Simulation summary

PS (C2/c), at 1 GPa / PET-MAD-S 1.6+D3(BJ) (machine-learned potential) (remark: doubtful: it relaxed to a cell whose proportions differ from the given one's by over 8%) / mean atomic volume: 21.9 Å³/atom; vs experimental value: PS (C2/c) at ambient pressure: volume 23.57 Å³/atom (diffraction)
A15 V3Ge (Pm-3n, #223) / r2SCAN meta-GGA / mean atomic volume: 13.3 Å³/atom; vs experimental value: volume 13.65 Å³/atom (diffraction)
SnGeSi (P-3m1, #164) / r2SCAN meta-GGA / mean atomic volume: 25.6 Å³/atom
CoTe5 (cobalt telluride) (P2/m, #10), 2 GPa / DFT (PBEsol) / mean atomic volume: 26.3 Å³/atom
ScAgCd2 (Fm-3m) / DFT (PBEsol) / mean atomic volume: 19.1 Å³/atom
Ti-Cu compound Ti3Cu (Fm-3m, #225) / LAK (remark: doubtful: the cells may be in different spin or electronic states, so their differences needn't come from the stated change) / mean atomic volume: 17.0 Å³/atom; vs experimental value: Ti3Cu (P4/mmm): volume 15.53 Å³/atom (diffraction)
TaSi (Immm) / optB88-vdW / mean atomic volume: 16.6 Å³/atom
PtPdNi2Si2 (platinum palladium nickel silicide) (P3m1, #156) / DFT (PBEsol) / mean atomic volume: 13.0 Å³/atom
inverse perovskite AlSc3N / DFT (PBEsol) / mean atomic volume: 16.7 Å³/atom
magnesium hexafluorostannate (MgSnF6) (R-3, #148) / HSE06 hybrid DFT / mean atomic volume: 14.6 Å³/atom
MoW2N6 (C222), at 1.5 GPa / r2SCAN+D3(BJ) / mean atomic volume: 20.2 Å³/atom
Mn-Ni-Ir-Pt compound MnNiIrPt (Pmmm, #47) / PET-OMat-S (machine-learned potential) / mean atomic volume: 13.4 Å³/atom